First-principles data

PET-OMat-S (machine-learned potential) run on Pd6FeHf (space group P4/mmm), under biaxial strain of -0.8% in the (001) plane finished: energy relative to the unstrained structure = 1.356 meV atom⁻¹, average in-plane stress (σxx + σyy)/2 (tensile > 0) = -1.804 GPa
HISS run on AgMoCl6 (space group R-3), uniaxial [1-100] strain of +1% finished: largest on-site spin moment = 0.806 μB
PET-OMAD-S (machine-learned potential) run on Ti3V2Si4 (space group P2_1/c) finished: formation energy per atom = -0.63 eV atom⁻¹
WC run on FeRh5 (space group P4/mmm) (remark: not the ground state) finished: net magnetic moment μ = 0.39 μ_B/atom
MGGAC run on In2KTlO2 (space group Cm), external pressure of 6 GPa finished: mean density of states in a window of roughly ±0.2 eV centred on EF = 0.104 states/eV per atom
DFT-PBEsol run on Cu6CoPt (space group P4/mmm), under biaxial strain of +0.8% in the (001) plane finished: cell parameter a = 3.664 Å, length of lattice vector c = 7.034 Å, calculated density = 11.17 g/cm^3, mean nearest-neighbour (NN) spacing = 2.514 Å, shortest Cu–neighbor distance in the first coordination shell = 2.488 Å, maximum distance from Cu to its first-shell neighbors = 2.592 Å
sX-LDA run on CdLaPO (space group R-3m) finished: computed minimum vertical band gap = 1.854 eV
hybrid DFT (HSE06) run on Sn2Co4Mo3 (space group P-3m1), shear strain of +3.38% between the [1-100] and [0001] directions finished: mean density of states in a window of roughly ±0.2 eV centred on EF = 0.381 states/eV per atom, near-EF spin polarization = 32.83 %, largest on-site spin moment = 1.856 μB, energy relative to the unstrained structure = 4.010 meV atom⁻¹, shearing stress (τ) = 2.631 GPa
SevenNet-0 (machine-learned potential) run on theta-Al2Cu (space group I4/mcm) finished: volume = 14.8 Å³/atom; vs observed: volume = 14.96 Å³/atom (diffraction)
vdW-DF2 run on Co4NiCu (space group P-6) finished: net magnetic moment μ = 1.13 μ_B/atom
MS-B86bl run on PdPt2Ta (space group Pmmn), under biaxial strain of -0.8% in the (001) plane finished: mean density of states in a window of roughly ±0.2 eV centred on EF = 0.425 states/eV per atom
DFT (r2SCAN) run on InAlFe3Si3 (space group P-1), +2% biaxial strain in (001), no Poisson relaxation finished: average in-plane stress (σxx + σyy)/2 (tensile > 0) = 7.422 GPa
DFT (LDA) run on Ag2LaYS4 (space group I-4m2) finished: computed band gap = 0.17 eV
vdW-DF-cx run on MoTa4Se10 (space group Cm) finished: mean density of states in a window of roughly ±0.4 eV centred on EF = 0.475 states/eV per atom
DFT-PBEsol run on AlLaF6 (space group Fm-3m), uniaxial [110] strain of +1% finished: computed minimum vertical band gap = 6.753 eV
PET-OMat-S (machine-learned potential) run on Co3NiHf8 (space group P4/mmm) finished: lowest zone-center optical phonon frequency (negative if imaginary) = 28.42 cm^-1